compound  space group  system  functional  remark  result  experiment
Pb3ZrTi2O9  P4mm  -  SevenNet-0 (machine-learned potential)  -  volume per atom 14.2 Å³/atom  -
AlInN4Sc2  #160  -  DFT-PBEsol  -  harmonic mean of the directional hole effective masses 0.604 m₀  -
CuMg2  #70  uniaxially strained by +2% along [010]  DFT (r2SCAN)  -  d_max from Mg to its first coordination shell 3.426 angstrom; average Poisson strain -0.406 %  -
CsCu2I3  #63  (010) in-plane biaxial strain of +2.25%  DFT (r2SCAN)  -  a 11.68 angstrom; b-axis length 13.51 angstrom; length of lattice vector c 5.635 angstrom; theoretical density 4.785 g/cm3; average nearest-neighbor distance 2.843 angstrom; shortest Cs–X distance (X in the first shell) 3.941 angstrom  CsCu2I3 (Cmcm): a = 10.505, b = 13.147, c = 6.072 Å (diffraction, on the paper's own axes); unstrained CsCu2I3 (Cmcm): density = 5.01 g/cm³ (single crystal)
Co2Cu3Ir2Ni  #1  -  AM05  -  density of states N(E) averaged over approximately EF ± 0.4 eV 1.137 states/eV per atom; DOS spin polarization near EF -37.72 %; largest on-site spin moment 1.791 μ_B  -
Ag2As2Ba  #139  +4.5% [100] uniaxial strain, lateral dimensions fixed  SCAN  -  density of states N(E) averaged over approximately EF ± 0.2 eV 0.348 states/eV per atom  -
Cu2O  Pn-3m  -  hybrid DFT (HSE06)  -  computed smallest direct gap 2.133 eV  band gap = 2.1 eV (298 K)
O3PbZr  #99  -  DFT-PBE  -  volume per atom 15.0 Å³/atom  O3PbZr (Pbam): volume = 14.25 Å³/atom (300 K, diffraction)
Cu2CoSnSe4  C2  -  DFT-PBE  -  volume per atom 23.2 Å³/atom  Cu2CoSnSe4 (I-42m): volume = 22.72 Å³/atom (diffraction)
C7Si  #215  -  PET-OMAD-S (machine-learned potential)  -  B0 336 GPa  -
C14 Laves phase Cr2Ti  -  -  DFT-PBEsol  -  density of states N(E) averaged over approximately EF ± 0.4 eV 0.757 states/eV per atom  -
rhombohedral Sb2Se3  R-3m  -  optB88-vdW  -  wavenumber of the lowest-lying optical phonon at the Brillouin zone centre (negative if imaginary) 50.49 1/cm  -
Ge2MgO5Pb  #156  -  DFT (LDA)  doubtful: it includes the strain energy of another functional's geometry  ΔHf -1.33 eV per atom  -
B4N3Sb  #187  -  PBE+D3(BJ)  -  wavenumber of the lowest-lying optical phonon at the Brillouin zone centre (negative if imaginary) -600.2 1/cm  -
ReMoO6  P4mm  -  DFT-PBEsol  -  volume per atom 13.5 Å³/atom  -
Pd2Si4TiZr  #6  +2% biaxial strain in (100), no Poisson relaxation  DFT-PBEsol  -  density of states N(E) averaged over approximately EF ± 0.2 eV 0.309 states/eV per atom; elastic strain energy 10.84 meV per atom; average in-plane normal stress (+ tensile, − compressive) 5.680 GPa  -
η-Cu2In  -  -  DFT-PBEsol  -  volume per atom 14.7 Å³/atom  -
AgCo  #187  -  MACE-MPA-0 (machine-learned potential)  -  ΔHf 0.45 eV per atom  -
AlGa2InSb4  #25  uniaxially strained by -1% along [100]  DFT-PBEsol  -  elastic strain energy 0.687 meV per atom; tension-positive uniaxial stress -0.742 GPa  -
Al2GaInO6  #146  uniaxially strained by -1% along [0001]  DFT (r2SCAN)  -  average Poisson strain 0.211 %  -
15R-SZn  -  uniaxially strained by -2.4% along [11-20]  DFT-PBEsol  -  CBM effective mass 0.17 m₀  unstrained SZn (phase not stated): electron mass = 0.27 m_e (300 K, zincblende and wurtzite not distinguished)
Sc2Ge2Se5  P-3m1  -  hybrid DFT (HSE06)  -  computed VBM–CBM gap 1.19 eV  -
ordered GaTe0.5Se0.5  #164  (0001) in-plane biaxial strain of -2%  GLLB-SC  -  computed VBM–CBM gap 1.08 eV  GaTe0.5Se0.5 (alloy, monoclinic, C2/m): band gap = 1.8 eV (nanostructure, photoluminescence)
PbAl2TiO6  I-42m  at 5 GPa  DFT-PBE  -  computed VBM–CBM gap 0.88 eV  -
Ga4TeSe2S  P3m1  +1% uniaxial strain along [11-20], other dimensions held  PBE+D3(BJ)  -  harmonic mean of the directional hole effective masses 0.263 m₀; elastic strain energy 0.580 meV per atom; tension-positive uniaxial stress 0.863 GPa  -
Pt3Cd3SnSb  Pmm2  -  DFT-PBE  -  ΔHf -0.18 eV per atom  -
AlWCO  P3m1  -  DFT-PBEsol  -  ΔHf -0.70 eV per atom  -
Ta2TiC3  P-3m1  -3.6% uniaxial strain along [0001], other dimensions held  DFT-PBE  -  density of states N(E) averaged over approximately EF ± 0.2 eV 0.306 states/eV per atom; elastic strain energy 25.49 meV per atom; tension-positive uniaxial stress -20.88 GPa  -
ordered HfS1.5Se0.5  -  freestanding sheet  WC  -  computed VBM–CBM gap 0.90 eV  -
ScAlIn2O6  R3  +2.4% biaxial strain in the (10-10) plane  DFT (r2SCAN)  -  length of lattice vector c 14.35 angstrom; theoretical density 5.683 g/cm3; average nearest-neighbor distance 1.999 angstrom; shortest Sc–X distance (X in the first shell) 2.052 angstrom; d_max from Sc to its first coordination shell 2.271 angstrom; out-of-plane strain ε⊥ for the (10-10) orientation -1.782 %  -
CuFeSi2  #31  at 6 GPa  DFT-PBEsol  -  a 2.827 angstrom; b-axis length 5.566 angstrom; length of lattice vector c 5.891 angstrom; theoretical density 6.290 g/cm3; average nearest-neighbor distance 2.274 angstrom; ⟨d⟩ from the Cu site to its 6 NNs 2.359 angstrom  -
Al6CuNi4Pt  #6  -  DFT-PBE  -  computed VBM–CBM gap 0.00 eV  -